DFT results

Compound; Symmetry; System; Theory; Remark; Result; measured
LiAg4; I4/m; -; r2SCAN; -; cell volume per atom 16.8 Å³/atom; -
CsHgGaS3; C2/c; -; HSE06; -; computed energy band gap 2.63 eV; -
NiAu3O6; C2/c; -; r2SCAN+U; the magnetic order is undecided; "highest magnetic moment on any atom 1.01 μB; μ0M 0.07 T; energy change from FM to the most stable non-FM ordering 2 meV per magnetic atom"; -
ErSiS; P3m1; -; r2SCAN; -; cell volume per atom 20.3 Å³/atom; -
Li3Ti2V3FeCo4Ge5; Imm2; -; r2SCAN+rVV10; -; E_form -0.39 eV/atom; -
Cu4Mo5O17; P-1; -; r2SCAN; -; cell volume per atom 12.0 Å³/atom; volume 12.15 Å³/atom (diffraction)
AgAlTeS; Cc; -; r2SCAN+rVV10; -; net magnetic moment μ 0.00 μ_B/atom; -
Li2ThAs2; P-3m1; -; r2SCAN+rVV10; -; "calculated density 5.94 g cm⁻³; formation energy with respect to competing phases -25 meV per atom; crystal binding energy relative to isolated atoms 4.33 eV/atom"; -
Sc2OS; P63/mmc; (20-23) surface plane; r2SCAN+rVV10; -; surface energy γ 1.31 J m-2; -
Ge4MoO11; P-1; -; PBEsol; -; incompressibility 180 GPa; -
Na3BaNiBi5; P4/nmm; -; r2SCAN; -; "width of the transparency window above the lowest plasmon 0.00 eV; width of the hyperbolic energy window 1.61 eV; C*ab 6; CIELAB L* 83; red–green coordinate a* 2; CIE 1976 colour parameter b* 6"; -
Sr4GeSiB4O14; P-4; -; HSE06; -; computed energy band gap 6.35 eV; -
LaPrTe2; R-3m; -; r2SCAN+rVV10; -; "plasma frequency anisotropy ωp,mid/ωp,max along the principal axes 1; solar absorptance of a flat surface 47 %; plasmonic quality factor −ε1/ε2 at 800 nm 1.47; power reflection coefficient at 800 nm 66 %; polarization-dependent reflectance difference (800 nm) 10 points"; -
Na2MgMnF6; R3; -; r2SCAN+U; the magnetic order is undecided; net magnetic moment μ 0.50 μ_B/atom; -
Na2PtIn; F-43m; -; r2SCAN; -; net magnetic moment μ 0.00 μ_B/atom; -
ordered ZnI2.5Cl0.5; P21/m; (10-1) surface plane; r2SCAN; -; surface energy γ 0.13 J m-2; -
NbMo2Tc3; P-3m1; (10-13) surface plane; r2SCAN+rVV10; -; WF 4.40 eV; -
La5Mo2O12; C2; -; r2SCAN+U; -; "computed offset of the absorption edge above Eg 0.11 eV; optical birefringence at 589 nm 0.189; n(589 nm) 2.29"; -
Ba6Gd2Te3O18; P-3; -; r2SCAN; the magnetic order is undecided; net magnetic moment μ 0.00 μ_B/atom; -
PrIr2Si2; I4/mmm; -; r2SCAN; -; "calculated density 11.19 g cm⁻³; formation energy with respect to competing phases -100 meV per atom; DOS(EF) 0.39 per eV per atom"; -
Ca3YO4; R-3m; -; r2SCAN; -; "polarization-dependent reflectance difference (633 nm) 2 points; ⟨ε2^inter⟩ (λ = 800–2500 nm) 4.2; volume-normalized absorption cross-section of a small spherical particle in water, averaged over λ = 700–1350 nm 34.9 μm² per μm³; volume-normalized absorption cross-section of a small spherical particle in water, averaged over λ = 400–700 nm 18.0 μm² per μm³"; -
Ni2Be3Ge; P-3m1; -; r2SCAN; -; "shear modulus 56 GPa; Young modulus 152 GPa"; -
Li2NiIn2O5; C2/c; -; r2SCAN; -; net magnetic moment μ 0.00 μ_B/atom; -
BiIr2SbS2; P21; -; r2SCAN; -; E_form -0.46 eV/atom; -
NaCoGe2O6; Cm; temperature: 300; Boltzmann equation in PET-MAD, on a structure that the potential relaxed and DFT didn't; -; "average κL at 300 K (MLIP, BTE) 14.45 W/(m K); κph at 300 K along the most thermally conductive direction, from the BTE using a machine learning potential (MLP) 20.62 W/(m K); min. principal κL (300 K, BTE, MLIP) 2.20 W/(m K); κL anisotropy (max/min) at 300 K from the phonon BTE with an ML potential 9.36; MLIP-BTE average κ_lat at 300 K with no isotope scattering 14.74 W/(m K); mean ratio of phonon linewidth to phonon frequency at 300 K from the Boltzmann equation with MLIP force constants 1.33 %"; -
Zr2SnO2; I4/mmm; -; r2SCAN; -; "calculated density 6.93 g cm⁻³; formation energy with respect to competing phases 136 meV per atom; crystal binding energy relative to isolated atoms 6.41 eV/atom; DOS(EF) 0.43 per eV per atom"; -
GeSi2H4; P21/c; start: r²SCAN; G0W0 from r2SCAN; -; "smallest direct energy gap from single-shot GW with r²SCAN orbitals and eigenvalues 3.21 eV; Eg,dir − Eg (G0W0 on r2SCAN) 0.04 eV"; -
Ti4V4Fe14NiBeSi8; F-43m; -; r2SCAN; -; "shear modulus 117 GPa; Young modulus 291 GPa"; -
Re5RuB2; Amm2; -; r2SCAN; -; "reflectivity at 58.4 nm (TDDFT) 41.3 %; reflectivity at 30.4 nm (TDDFT) 0.57 %; inverse absorption coefficient α⁻¹ at 58.4 nm from time-dependent density functional theory 4.2 nm; inverse absorption coefficient α⁻¹ at 30.4 nm from time-dependent density functional theory 34.2 nm"; -
MnGa2Sn; P21/c; -; r2SCAN; -; "shear modulus 40 GPa; Young modulus 100 GPa"; -
LiZnGaSi3AsSe; R-3m; -; HSE06; -; computed energy band gap 0.78 eV; -
Ag3GeF7; Cm; -; a thermal average over PBEsol's bands (fitted to HSE06's, with spin-orbit coupling); -; valence-band conductivity effective mass based on HSE06 bands 5.185 mₑ; -